First-principles data

Compound & Space group & Case & expt. & Method & Remark & Result \\
\hline
wurtzstannite SnZnCu$_2$S$_4$ & - & - & SnZnCu2S4 (I-4): volume 20.02 Å³/atom (293 K, diffraction) & DFT-PBEsol & - & V/N 19.4 Å3/atom \\
HfOSe & P4/nmm & - & - & DFT (r2SCAN) & - & V/N 14.7 Å3/atom \\
Co$_3$Ru$_3$WTa & P4mm & - & - & TM & - & DOS within ~0.2 eV of E$_F$ 0.823 states/eV per atom \\
CsCl-type ZrRu & - & - & volume 17.21 Å³/atom (diffraction) & hybrid DFT (HSE06) & - & V/N 17.1 Å3/atom \\
Li$_2$KBN$_2$ & I4/mmm & - & - & DFT (r2SCAN) & - & V/N 11.6 Å3/atom \\
Pd$_8$CuCo & Cmmm & at 9 GPa & - & DFT-PBEsol & - & lowest Γ-point phonon frequency excluding acoustic modes (imaginary reported as negative) 96.62 cm-1 \\
CoSi$_2$Al$_6$ & P$\bar{6}$2m & - & - & BEEF-vdW & - & V/N 15.3 Å3/atom \\
CsCl-type KH & - & -1.2% biaxial strain in the (001) plane & - & r²SCAN+D4 & - & static ε$_r$ 9.0 \\
TaLaPO & P4/nmm & - & - & HSE03+SOC & - & lowest Γ-point phonon frequency excluding acoustic modes (imaginary reported as negative) 55.31 cm-1 \\
Zn$_4$OTe$_2$S & P$\bar{4}$2m & - & - & hybrid DFT (HSE06) & doubtful: it includes the strain energy of another functional's geometry & mixing enthalpy with respect to P$\bar{4}$3m Zn$_4$OS$_3$ and P$\bar{4}$3m Zn$_4$OTe$_3$ 44.30 meV/atom \\
AlKSbH & R3m & - & - & PBEsol+D4 & - & θ$_D$ from elastic constants 263.3 K \\
Al$_3$Fe$_4$ & I4/mmm & +4.5% uniaxial strain along [001] & - & DFT-PBEsol & - & net magnetic moment μ 1.01 μB per atom \\
YAlSi & P-62m & - & - & DFT (r2SCAN) & - & E$_f$ -0.60 eV atom⁻¹ \\
IrFe$_3$N & Pm$\bar{3}$m & - & - & DFT-PBEsol & doubtful: two programs disagree under PBEsol & DOS within ~0.4 eV of E$_F$ 1.090 states/eV per atom \\
GaPOSe$_2$S & P1 & - & - & MACE-MPA-0 (machine-learned potential) & - & K$_0$ 22 GPa \\
Pd4Ni & I4/mmm & - & - & DFT-PBEsol & - & V/N 13.8 Å3/atom \\
TaKO$_3$ & Pm$\bar{3}$m & +0.75% biaxial strain in the (110) plane & unstrained TaKO3 (Pm-3m): volume 12.69 Å³/atom (298 K, diffraction) & PET-MAD-S 1.6 (machine-learned potential) & - & V/N 12.9 Å3/atom \\
In$_4$LaCa & Imm2 & -2% uniaxial strain along [100] & - & r²SCAN+D3(BJ)-ATM & - & V/N 27.3 Å3/atom \\
AgGaSSe & C2/m & on the lattice of InGaSSe & AgGaSSe (alloy, I-42d): band gap 2.33 eV (nanostructure, UV-vis absorption edge extrapolation) & hybrid DFT (HSE06) & - & calculated electronic band gap 0.00 eV \\
Mo$_2$TaZr & Fm$\bar{3}$m & on the lattice of ZrTaNb2 & - & DFT-PBEsol & - & DOS within ~0.2 eV of E$_F$ 1.290 states/eV per atom; Fermi-surface average of v$_F$ 4.773 10⁵ m/s; unscreened plasma energy averaged over polarisation directions 7.602 eV; directionally averaged resistivity–mean free path product 5.294 10⁻¹⁶ Ω m² \\
Bi$_2$CaO$_6$ & P$\bar{3}$1m & -1% biaxial strain in the (0001) plane & - & BLYP+D3(BJ) & - & V/N 15.2 Å3/atom \\
NaLi2AsBr6 & R-3 & - & - & DFT (r2SCAN) & - & lattice parameter along the a axis 6.743 angstrom; c 20.60 angstrom; density 3.630 g/cm³; mean distance to the closest neighbouring atom 2.697 angstrom \\
AlMnTe & F$\bar{4}$3m & on the lattice of MnRhTe & - & hybrid DFT (HSE06) & doubtful; without LO-TO splitting & highest optical phonon frequency at Γ 207 cm-1 \\
Al$_3$In$_4$Sb$_3$As$_4$ & R3m & - & - & DFT-PBEsol & - & V/N 28.4 Å3/atom \\